DFT results

We ran r²SCAN on TcBe2 (#194) and found that its average volume per atom is 10 Å³/atom.

We ran r²SCAN+rVV10 on Li3InCl6 (#12) and found that its average volume per atom is 20 Å³/atom.

When Y6Co2Bi (#71) is calculated with r²SCAN+rVV10, the average volume per atom is 26 Å³/atom.

When Cr5B3 (I4/mcm) is calculated with GGA-PBE, the average volume per atom is 9 Å³/atom. In the lab, it shows a volume of 9.91 Å³/atom (diffraction).

When RhPt2 (#62) is calculated with GGA-PBE, the average volume per atom is 15 Å³/atom.

When Mn4NiSb5 (P-6m2) is calculated with r²SCAN, the average volume per atom is 21 Å³/atom.

We ran r²SCAN on Zr15O2 (#147) and found that its average volume per atom is 21 Å³/atom.

We ran r²SCAN on cubic Laves phase PuIr2 and found that its average volume per atom is 18 Å³/atom. In experiments on it, the volume is 17.66 Å³/atom (diffraction).

When Mg3MnO4 (#166) is calculated with r²SCAN+U, the average volume per atom is 10 Å³/atom.

When LaThS3 (#161) is calculated with r²SCAN+rVV10, the average volume per atom is 29 Å³/atom.

We ran GGA-PBE on ZrTiNb (#156) and found that its average volume per atom is 19 Å³/atom.

We ran HSE on K2HgSnTe4 (#121) and found that its average volume per atom is 36 Å³/atom.

We ran r²SCAN on γ-MnO2 (#12) and found that its average volume per atom is 10 Å³/atom. As measured, it has a volume of 9.73 Å³/atom (diffraction).

When LaPt5Ge (R-3m) is calculated with r²SCAN, the average volume per atom is 18 Å³/atom.

When LiMn2F6 (#14) is calculated with GGA-PBE, the average volume per atom is 12 Å³/atom.

When Au2BrCl (#109) is calculated with r²SCAN+D4, the average volume per atom is 27 Å³/atom.

When MnSe (#160) is calculated with GGA-PBE, the average volume per atom is 20 Å³/atom. In experiments on MnSe (P63mc), the volume is 24.70 Å³/atom (diffraction).

We ran HSE on CsRbV2H6 (#187) and found that its average volume per atom is 17 Å³/atom.

When BaBeGe2S6 (#5) is calculated with r²SCANh, the average volume per atom is 27 Å³/atom.

When Co3H (#164) is calculated with r²SCAN, the average volume per atom is 9 Å³/atom.

We ran r²SCAN on NaBiSnS4 (P2/c) and found that its average volume per atom is 25 Å³/atom.

When Ca2Ni2O5 (#55) is calculated with r²SCAN+U, the average volume per atom is 11 Å³/atom.

When La3BeScS7 (#173) is calculated with HSE, the average volume per atom is 23 Å³/atom.

We ran GGA-PBE on Li2Mn3V2Cl12 (#12) and found that its average volume per atom is 22 Å³/atom.